Computed values

rSCAN gives a two-dimensional (2D) nanosheet of Ge2SSe (on the lattice of Sn2SSe) an ionisation energy of 5.4 eV.
PW91 gives WMoO6 [P21, monoclinic] (-0.75% uniaxial strain along [010]) a V/N of 14 Å3/atom.
GFN1-xTB (tight binding) predicts that skippenite (Bi2Se2Te) (+0.8% uniaxial strain along [11-20]) has a V/N of 27 Å3/atom. Experimentally, unstrained Bi2Se2Te (R-3m) has a volume of 29.43 Å³/atom (diffraction).
GGA-PBE predicts that KCaWNbO6 [F-43m, cubic] (at 7.5 GPa) has a calculated VBM–CBM gap of 0.0 eV.
SevenNet-l3i5 (machine-learned potential) gives AsGa2AlN4 [P-42m, tetragonal] a wavenumber of the lowest-lying optical phonon at the Brillouin zone centre (negative if imaginary) of 125.1 cm⁻¹.
GGA-PBE gives TiTaMo2 [P4/mmm, tetragonal] (on the lattice of TiTaRu2) a density of electronic states g(E) within roughly 0.2 eV on either side of the Fermi level of 1.111 states/eV per atom, a mean Fermi velocity ⟨v_F⟩ of 4.811 10⁵ m/s, a free-carrier plasma energy averaged over all directions of 8.033 eV, an ω_p (basal plane) of 8.106 eV, a c-axis unscreened plasma energy of 7.885 eV and a ⟨ρλ⟩ (orientational average) of 4.980 10⁻¹⁶ Ω m².
PBEsol+D3(BJ) predicts that sodium monosulfide [Pnma, orthorhombic] has a V/N of 20 Å3/atom. In the lab, Na2S (Fm-3m) shows a volume of 23.39 Å³/atom (diffraction).
GGA-PBE gives PbIn2ZrO6 [R32, rhombohedral] a V/N of 14 Å3/atom.
GFN1-xTB (tight binding) predicts that NbWMo2S8 [Cm] (at 3 GPa) has a calculated VBM–CBM gap of 0.0 eV.
MACE-MPA-0 (machine-learned potential) gives a two-dimensional (2D) nanosheet of MoSeTe (+4.8% biaxial strain in its plane) a ΔE vs. the undeformed cell of 50.70 meV atom⁻¹ and an average in-plane stress (tensile positive) of 4.619 N/m.
r2SCAN meta-GGA gives Ag2TaNbO6 [R3, rhombohedral] (+2.4% biaxial strain in the (11-20) plane) a unit-cell edge length c of 14.14 Å, a crystal density of 7.784 g cm⁻³, an average distance from each atom to its closest neighbor of 2.006 Å, a minimum first-shell distance around Ta of 1.880 Å, a longest center-to-vertex distance in the Ta coordination polyhedron of 2.204 Å and a lattice strain perpendicular to the (11-20) planes of -2.225 %.
GGA-PBEsol predicts that a two-dimensional (2D) nanosheet of HfMoS4 has a work function of 6.2 eV.
PET-OMAD-S (machine-learned potential) gives zinc-blende CdS [F-43m] a polycrystalline P-wave velocity of 4.109 km s⁻¹, an isotropic aggregate V_S of 1.837 km s⁻¹ and a θ_D from elastic constants of 211.8 K. In the lab, CdS (P63mc) shows a longitudinal speed of sound of 4.5 km/s (300 K). In the lab, CdS (hexagonal, class 6mm, P63mc) shows a transverse speed of sound of 1800 m/s (piezoelectrically stiffened shear mode v4D). In the lab, CdS (wurtzite, P63mc) shows a Debye temperature of 220 K.
PBE+U predicts that TiWO5 [Pmc21] has a CBM effective mass of 1.04 mₑ.
PET-OMAD-S (machine-learned potential) gives MgCdZnTe3 [P3m1] a V/N of 32 Å3/atom.
PET-OMat-S (machine-learned potential) gives TaW2N3 [P-6m2] a second-order elastic constant C44 of 107.3 GPa, a ν_H of 0.311, a polycrystalline P-wave velocity of 5.905 km s⁻¹, an isotropic aggregate V_S of 3.093 km s⁻¹ and a θ_D from elastic constants of 469.2 K.
GGA-PBEsol gives cubic Laves phase ScAl2 a crystal density of 3.082 g cm⁻³, an average distance from each atom to its closest neighbor of 2.814 Å, a unit cell dimension a of 7.527 Å and an average of the 16 shortest interatomic distances from the Sc site of 3.155 Å. In the lab, it shows a density of 3.017 g/cm³ (X-ray density) and a = 7.58 Å (powder XRD).
GGA-PBE gives AlBN2 [P-4m2, tetragonal] (-1% biaxial strain in the (110) plane) a V/N of 8 Å3/atom.
PBE0@PBE gives In2AlGaO6 [R3, rhombohedral] (-1% biaxial strain in the (0001) plane) a calculated VBM–CBM gap of 4.3 eV.
GGA-PBEsol predicts that BaHgO2 [P3121, trigonal] has a calculated minimum direct band gap of 2.555 eV.
SevenNet-0 (machine-learned potential) predicts that Ni5Ge2Si3 [P4/mmm] (remark: doubtful: it relaxed to a cell whose proportions differ from the given one's by over 8%) has an E_f of -0.3 eV atom⁻¹.
PET-MAD-S 1.6 (machine-learned potential) predicts that ZnCd2F2Br4 [Pmmm, orthorhombic] has a highest Gamma-point phonon wavenumber of the calculated cell of 583.5 cm⁻¹ and a relative energy E_rel (reference: I4/mmm ordering) of -9.598 meV atom⁻¹.
GGA-PBE predicts that TaRhCo2 [P4/mmm, tetragonal] (+1.5% biaxial strain in the (100) plane, other dimensions held) has a density of electronic states g(E) within roughly 0.2 eV on either side of the Fermi level of 0.850 states/eV per atom, a mean Fermi velocity ⟨v_F⟩ of 2.993 10⁵ m/s, a ΔE vs. the undeformed cell of 10.14 meV atom⁻¹ and a half-trace of the in-plane stress tensor (compression negative) of 7.823 GPa.
PW91 predicts that cooperite (platinous sulfide) has a calculated minimum direct band gap of 0.395 eV. As measured, it has an optical gap of 1.4 eV (at an unstated temperature, by diffuse reflectance).
DFT-LDA predicts that TiCuAl4 [Amm2] (+1% biaxial strain in the (001) plane) has a calculated VBM–CBM gap of 0.0 eV.
PBE+D4 predicts that AlBP2 [P-3m1, trigonal] has a density of electronic states g(E) within roughly 0.2 eV on either side of the Fermi level of 0.299 states/eV per atom.
PBEsol+D3(BJ) predicts that InGaSe2Te [P3m1, trigonal] has a density of electronic states g(E) within roughly 0.4 eV on either side of the Fermi level of 0.327 states/eV per atom.
GGA-PBEsol gives GaAlNP [Pmm2] (+1.5% uniaxial strain along [100], other dimensions held) an average distance from each atom to its closest neighbor of 2.077 Å, a minimum first-shell distance around Al of 1.979 Å and a longest center-to-vertex distance in the Al coordination polyhedron of 1.979 Å.
MS2 gives CrB-type YSi [Cmcm] a density of electronic states g(E) within roughly 0.2 eV on either side of the Fermi level of 0.498 states/eV per atom and a mean Fermi velocity ⟨v_F⟩ of 4.607 10⁵ m/s.
GGA-PBE gives delafossite InAgO2 a CBM effective mass of 0.30 mₑ.
r2SCAN meta-GGA gives a two-dimensional (2D) nanosheet of PtSSe (+3% biaxial strain in its plane) a ΔE vs. the undeformed cell of 22.77 meV atom⁻¹ and an average in-plane stress (tensile positive) of 3.091 N/m.
MACE-MPA-0 (machine-learned potential) gives Al2Co [P4/mmm, tetragonal] a Voigt–Reuss–Hill shear modulus of 75.47 GPa, a Young's modulus (Voigt–Reuss–Hill average) of 190.1 GPa, a highest Gamma-point phonon wavenumber of the calculated cell of 421.6 cm⁻¹, a ν_H of 0.260, a polycrystalline P-wave velocity of 7.406 km s⁻¹ and an isotropic aggregate V_S of 4.221 km s⁻¹.